Calculated properties

- CaSrTi2O6 (Amm2): HSE06 hybrid DFT calculated band gap E<sub>g</sub> 3.53 eV
- Y2ScInN4 (I-4m2): DFT-LDA calculated band gap E<sub>g</sub> 0.74 eV
- InAl5P6 (Cm): HSE06@PBE calculated band gap E<sub>g</sub> 2.45 eV
- hafnium tin nitride (Hf<sub>3</sub>Sn<sub>3</sub>N<sub>8</sub>) (R-3m), using the Hf<sub>3</sub>Ge<sub>3</sub>N<sub>8</sub> cell parameters: GGA-PBEsol calculated band gap E<sub>g</sub> 0.49 eV
- α-cesium chloride (Pm-3m), +1.5% (111) biaxial strain: GGA-PBE calculated band gap E<sub>g</sub> 4.95 eV; vs lab value: unstrained CsCl (CsCl type, Pm-3m): band gap 8.3 eV (mostly low-temperature values)
- VSnSe4 (P-3m1), on the lattice of TaSnSe4: r2SCAN+rVV10 calculated band gap E<sub>g</sub> 0.00 eV
- gallium aluminum antimonide (GaAl<sub>2</sub>Sb<sub>3</sub>) (P3m1), at p = 4 GPa: GW (G0W0 from PBE) calculated band gap E<sub>g</sub> 1.34 eV
- K<sub>4</sub>AsF (R-3m): GGA-PBE calculated band gap E<sub>g</sub> 0.15 eV
- niobium vanadium oxide (NbVO<sub>5</sub>) (Cm), -3.6% (001) biaxial strain: GGA-PBEsol calculated band gap E<sub>g</sub> 1.73 eV
- yttrium tantalate (P-4m2), at p = 4 GPa: DFT-LDA calculated band gap E<sub>g</sub> 2.31 eV; vs lab value: YTaO4 (phase not stated) at ambient pressure: optical gap 5.0 eV (luminescence excitation spectrum)
- MoS2, sheet: HSEsol calculated band gap E<sub>g</sub> 2.24 eV
- KAuH<sub>2</sub>O<sub>2</sub> (Pm): GGA-PBEsol calculated band gap E<sub>g</sub> 0.00 eV
- ilmenite-type zinc metastannate (R-3): r2SCAN meta-GGA calculated band gap E<sub>g</sub> 2.21 eV; vs lab value: optical gap 3.7 eV (at an unstated temperature, by optical absorption)
- Ti<sub>5</sub>CN<sub>4</sub> (I4/m), +0.8% (001) biaxial strain: GGA-PBE calculated band gap E<sub>g</sub> 0.00 eV
- ordered Sn<sub>0.75</sub>Ge<sub>0.25</sub>O<sub>2</sub> (Immm), uniaxially strained by +1.5% along [010]: GLLB-SC calculated band gap E<sub>g</sub> 2.47 eV
- copper gallium tungsten oxide (CuGaW<sub>2</sub>O<sub>8</sub>) (C2/c), +1% (100) biaxial strain: PBE0 calculated band gap E<sub>g</sub> 2.47 eV
- Sn2GeSeTe2 (P3m1): PBE0@PBE calculated band gap E<sub>g</sub> 1.12 eV
- 1T-SnSe2 (P-3m1): r2SCAN meta-GGA calculated band gap E<sub>g</sub> 0.62 eV; vs lab value: band gap 1.0 eV (CdI2 type (C6), indirect)
- MnFe<sub>2</sub>Ga intermetallic (I4/mmm): rVV10 calculated band gap E<sub>g</sub> 0.00 eV
- calcium strontium hafnium oxide (CaSrHf<sub>2</sub>O<sub>6</sub>) (P4/mmm), at p = 12 GPa: HSE06 hybrid DFT calculated band gap E<sub>g</sub> 5.45 eV
- platinum ditelluride, 2D sheet: HSE06@PBE calculated band gap E<sub>g</sub> 1.06 eV
- ordered Rb<sub>0.5</sub>Li<sub>0.5</sub>F (C2/c), uniaxial strain ∥ [100]: +2%, transverse dimensions constant: HSE06@PBE calculated band gap E<sub>g</sub> 8.53 eV
- ordered Zr<sub>0.5</sub>Ti<sub>0.5</sub>Si (Pmn2<sub>1</sub>), uniaxially strained by -3% along [001]: GGA-PBEsol calculated band gap E<sub>g</sub> 0.00 eV
- lead lanthanum niobium oxide (Pb<sub>2</sub>LaNbO<sub>6</sub>) (Fm-3m), using the Ba<sub>2</sub>LaNbO<sub>6</sub> cell parameters: optB88-vdW calculated band gap E<sub>g</sub> 1.63 eV
- HfZrSSe3 (P3m1), +1.5% biaxial strain in the (0001) plane: GW (G0W0 from PBE) calculated band gap E<sub>g</sub> 1.01 eV
- yttrium niobate (I-4m2), +2.4% (100) biaxial strain, out-of-plane dimension fixed: GGA-PBEsol calculated band gap E<sub>g</sub> 1.81 eV; vs lab value: unstrained YNbO4 (C2/c): band gap 4.1 eV
- ordered In<sub>0.5</sub>Ga<sub>0.5</sub>N (P3m1): GGA-PBE (remark: doubtful: the gap is so narrow that the bands may be crossed or inverted) calculated band gap E<sub>g</sub> 0.11 eV; vs lab value: In0.5Ga0.5N (alloy, wurtzite, P63mc): band gap 1.75 eV (film, 295 K, optical absorption)
- niobium titanium vanadium oxide (Nb<sub>2</sub>TiVO<sub>8</sub>) (Cm), -2.4% (001) biaxial strain: GGA-PBEsol calculated band gap E<sub>g</sub> 0.00 eV
- Ni<sub>3</sub>Cu<sub>3</sub>Al<sub>2</sub> intermetallic (Pmm2): GGA-PBEsol calculated band gap E<sub>g</sub> 0.00 eV
- Ti3MoSi3Ge (Pm), +2% biaxial strain in the (001) plane, other dimensions held: GGA-PBE calculated band gap E<sub>g</sub> 0.00 eV
- indium aluminum nitride (In<sub>5</sub>AlN<sub>6</sub>) (Cm), at p = 5 GPa: GLLB-SC calculated band gap E<sub>g</sub> 1.01 eV
- Ga2InN3 (R3): HSE06 hybrid DFT calculated band gap E<sub>g</sub> 1.98 eV